Task: estimate the r2SCAN result for the (631) W4Mo5 surface (I4/mmm).
Answer: surface energy 3.38 J/m²

Task: estimate the HSE06 result for Ba3P6O6N8 (P-3).
Answer: formation energy -1.69 eV per atom

Task: estimate the r²SCAN+rVV10 result for the (0001) surface of K2SO3 (P-3m1) (remark: may be polar).
Answer: surface energy 0.74 J/m²

Task: estimate the HSE06 result for Zn2Sn2AsP3 (C2).
Answer: magnetic moment 0.00 μB per atom

Task: estimate the ensemble Monte Carlo (on r²SCAN's valleys corrected by HSE06) result for Rb2CuTaSe4 (Fddd) (remark: still rising where the simulation ends).
Answer: maximum drift velocity of electrons 0.27 10⁷ cm/s

Q: What does G0W0@r²SCAN give for SrSn3S4 (Pm) (start: r²SCAN)?
A: The least direct gap by G0W0 from r2SCAN is 1.43 eV and the excess of the least direct gap over the band gap by G0W0 from r2SCAN is 0.00 eV.

Q: What does r2SCAN give for Lu3Os (Pnma)?
A: The volume is 24.3 Å³ per atom.

Task: estimate the r2SCAN result for the (121) Sc3Ni4Ge4 surface (Immm) (non-spin-polarized).
Answer: surface energy 1.46 J/m²

Task: estimate the r2SCAN result for the (170) surface of K3Tl3Bi2 (Cmcm) (remark: perhaps lowered by a distortion).
Answer: surface energy 0.20 J/m²

Task: estimate the r²SCAN+U result for Mg2NiO3 (C2/m).
Answer: shear modulus 126 GPa and Young's modulus 307 GPa

Q: What does r2SCAN give for Y6Co2In (Immm)?
A: The largest atomic moment is 1.23 μB, the magnetisation is 0.02 T, the size of the spin polarisation at Fermi level is 0.00 % and the lead of parallel spins over the best other order is 5 meV per magnetic atom.

Task: estimate the r²SCAN, harmonic result for Mg2SiO4 (Fd-3m).
Answer: lowest optical phonon at Γ (negative if imaginary) by r2SCAN 209 cm⁻¹, highest phonon at Γ without the LO shift by r2SCAN 833 cm⁻¹, lowest phonon among the waves that double the cell (negative if imaginary) by r2SCAN 188 cm⁻¹, most imaginary phonon (negative, or 0 if there is none) by r2SCAN 0 cm⁻¹, top of the phonon spectrum by r2SCAN 976 cm⁻¹ and mean phonon frequency by r2SCAN 481 cm⁻¹
In experiments on it, the highest zone-centre phonon is 834 cm⁻¹ (Raman).

Task: estimate the HSE06 result for Y2GaTe (Cmcm).
Answer: formation energy -1.18 eV per atom

Q: What does r2SCAN give for Lu6Zn23 (Fm-3m)?
A: The formation energy is -0.32 eV per atom.

Q: What does HSE06 give for ScInTe2 (R-3m)?
A: The magnetic moment is 0.00 μB per atom.

Q: What does HSE06 give for MgHgSe2 (Pmn21)?
A: The calculated least direct gap is 1.35 eV.

Q: What does r2SCAN give for the (10-10) surface of Zr4GaC3 (P63/mmc)?
A: The surface energy is 1.93 J/m².

Task: estimate the r²SCAN+rVV10 result for BiCuS (Pnma).
Answer: bulk modulus 55 GPa

Task: estimate the r2SCAN result for La2Cu7Ga3 (P2/m).
Answer: shear modulus 46 GPa and Young's modulus 121 GPa

Q: What does HSE06 give for BiZrRuO6 (P312)?
A: The calculated least direct gap is 1.61 eV.

Task: estimate the r2SCAN result for Sr7TiN6 (Pbcn).
Answer: magnetic moment 0.00 μB per atom

Task: estimate the Boltzmann equation in r²SCAN+rVV10, with Sr's mass set to 31 result for Li4SrP2 (R-3m) (temperature: 300, mass of: Sr, mass: 31.0) (remark: relaxed again to a volume 8% larger than its try's).
Answer: share of the lattice thermal conductivity that is tunnelling between modes at 300 K by the Boltzmann equation in r2SCAN, with one element's mass changed 5.11 %, share of the heat-carrying phonons' scattering that is by four-phonon collisions at 300 K by the Boltzmann equation in r2SCAN, with one element's mass changed 8.6 %, free path beyond which half of the heat is carried at 300 K by the Boltzmann equation in r2SCAN, with one element's mass changed 14.9 nm, lattice thermal conductivity along a at 300 K by the Boltzmann equation in r2SCAN, with one element's mass changed 5.70 W/(m K), lattice thermal conductivity along b at 300 K by the Boltzmann equation in r2SCAN, with one element's mass changed 5.70 W/(m K) and lattice thermal conductivity along c at 300 K by the Boltzmann equation in r2SCAN, with one element's mass changed 4.27 W/(m K)

Task: estimate the PBEsol result for the (111) surface of NpPd7 (Fm-3m).
Answer: surface energy 1.56 J/m²

Q: What does r2SCAN give for Mn2Pd7Sn3 (I4/mmm)?
A: The formation energy is -0.51 eV per atom.